{"formula": "Mg2HgZnTe4", "sg": "Pmm2, no. 25", "case": "(100) in-plane biaxial strain of +1.6%", "xc": "r²SCAN+D3(BJ)", "volume [Å³ per atom]": 32.8}
{"formula": "Tl2InH3F6", "sg": "C2/m", "xc": "DFT-LDA", "volume [Å³ per atom]": 17.9}
{"formula": "ZrSc3Au4", "sg": "I4mm, no. 107", "xc": "MACE-MPA-0 (machine-learned potential)", "volume [Å³ per atom]": 20.2}
{"formula": "Ge4Sn2S4TeSe", "sg": "Cm, no. 8", "xc": "PET-MAD-S 1.6 (machine-learned potential)", "remark": "doubtful: it relaxed to a cell whose proportions differ from the given one's by over 8%", "volume [Å³ per atom]": 24.6}
{"formula": "RbZnSb", "sg": "F-43m, no. 216", "xc": "GGA-PBEsol", "volume [Å³ per atom]": 29.5}
{"formula": "YGaCO", "sg": "R-3m", "xc": "DFT-LDA", "volume [Å³ per atom]": 13.1}
{"formula": "IrPd3", "sg": "Pm-3m, no. 221", "xc": "SevenNet-0 (machine-learned potential)", "volume [Å³ per atom]": 15.2}
{"formula": "RuPdAl2", "sg": "Fm-3m, no. 225", "xc": "SevenNet-l3i5 (machine-learned potential)", "volume [Å³ per atom]": 13.9}
{"formula": "La2SnN", "sg": "R-3m", "xc": "SevenNet-l3i5 (machine-learned potential)", "volume [Å³ per atom]": 24.6}
{"formula": "CsCl-type MnRh", "xc": "SCAN+rVV10", "volume [Å³ per atom]": 13.6, "experiment": "volume = 14.20 Å³/atom (diffraction)"}
{"formula": "CsRbHgF6", "sg": "P3m1, no. 156", "xc": "r²SCAN", "volume [Å³ per atom]": 18.3}
{"formula": "ordered In0.875Al0.125P", "sg": "F-43m, no. 216", "xc": "r²SCAN", "volume [Å³ per atom]": 25.0}
{"formula": "wurtzite ZnS", "sg": "P63mc", "case": "-1.5% uniaxial strain along [1-100]", "xc": "GGA-PBEsol", "volume [Å³ per atom]": 19.1, "experiment": "unstrained ZnS (P63mc): volume = 19.81 Å³/atom (diffraction)"}
{"formula": "AlLa2Y", "sg": "I-4m2, no. 119", "xc": "HISS", "volume [Å³ per atom]": 30.6}
{"formula": "ZrAuAl", "sg": "P6_3/mmc, no. 194", "case": "-1.5% axial strain in the [11-20] direction", "xc": "HSEsol", "volume [Å³ per atom]": 17.9}
{"formula": "TiTa2Si2C5", "sg": "P3m1, no. 156", "xc": "PET-MAD-S 1.6 (machine-learned potential)", "volume [Å³ per atom]": 12.4}